Simulation summary

- Li3PO4 (Pnma): r2SCAN E$_f$ -2.59 eV atom⁻¹; vs lab value: Li3PO4 (Pmn21): formation enthalpy -2096 kJ/mol (powder, 298.15 K, evaluated thermochemical data)